First-principles data

Rb2Mn3Se4 (Ibam) | r2SCAN+rVV10 | cell volume per atom 27.1 Å³ per atom
Fe(OH)F2 (I4_1/amd) | r2SCAN+U | maximum magnetic moment on an individual atom 4.07 μB | spontaneous magnetization 0.00 T | energy of the lowest non-ferromagnetic order relative to the ferromagnetic state -95 meV per magnetic atom
AcAl2Sn2 (I4/mmm) | DFT (r2SCAN) | net spin moment 0.00 μB/atom
LiCoP3O9 (P2_1), element: Li | r2SCAN+U | energy above the convex hull with all lithium removed 64 meV atom⁻¹
CsSi2O3N (I2_12_12_1) | r2SCAN+rVV10 | net spin moment 0.00 μB/atom
γ-lithium phosphate | DFT (r2SCAN) | ΔH_f -2.58 eV per atom; vs lab value: Li3PO4 (phase not stated): formation enthalpy -2095.8 kJ/mol (298.15 K)
rhenium dioxide (Pbcn) | DFT (r2SCAN) | ε_p of occupied O states -5.88 eV
Zr5Sn3B (P6_3/mcm) | DFT (r2SCAN) | ΔH_f -0.74 eV per atom
HoRh2H2 (P6/mmm) | DFT (r2SCAN) | cell volume per atom 12.0 Å³ per atom
CsMn4As3 (P4/mmm) | DFT-PBE | net spin moment 0.00 μB/atom
Cs3Co4O8 (Cm) | r2SCAN+U | maximum magnetic moment on an individual atom 2.89 μB | spontaneous magnetization 0.04 T | energy of the lowest non-ferromagnetic order relative to the ferromagnetic state -262 meV per magnetic atom
CsNaSn2 (P21/c) | Slack's formula on r2SCAN's elastic constants | lattice thermal conductivity at 300 K from the Slack model 0.3 W m-1 K-1
TlGeTe3 (R-3) | hybrid DFT (HSE06) | calculated minimum direct energy gap 0.29 eV
La2HgO2S2 (P4_2/nmc) | hybrid DFT (HSE06) | net spin moment 0.00 μB/atom
Ba3AsAt3 (Pmmm) | DFT (r2SCAN) | cell volume per atom 48.6 Å³ per atom
Si2O3(SO4) (C2) | r2SCAN0 | ΔH_f -2.33 eV per atom
LiPdPtZn (F-43m) | DFT (r2SCAN) | shear modulus 59 GPa | Young's modulus 156 GPa
W6Co6Si (R-3m) | DFT (r2SCAN) | cell volume per atom 12.6 Å³ per atom
CsRbBr2 (R-3m) | G0W0 from r2SCAN | calculated E_g,dir − E_g (G0W0, no excitonic effects) 0.00 eV
Ba3P14 (P-1) | r2SCAN+rVV10 | net spin moment 0.00 μB/atom
Pb2SnS4 (Pbam) | DFT (r2SCAN) | exothermicity of the O2 uptake reaction 4.11 eV per molecule | first-step O2 uptake by mass 9.7 %
NaF (P63/mmc) | DFT-PBE | cell volume per atom 15.7 Å³ per atom; vs lab value: NaF (Fm-3m): volume 12.44 Å³/atom (303 K, diffraction)
Na3SbTe3 (P31m) | r2SCAN+rVV10 | net spin moment 0.00 μB/atom
CoCr3O6 (R-3) | r2SCAN+U | maximum magnetic moment on an individual atom 2.40 μB | spontaneous magnetization 0.00 T | energy of the lowest non-ferromagnetic order relative to the ferromagnetic state -45 meV per magnetic atom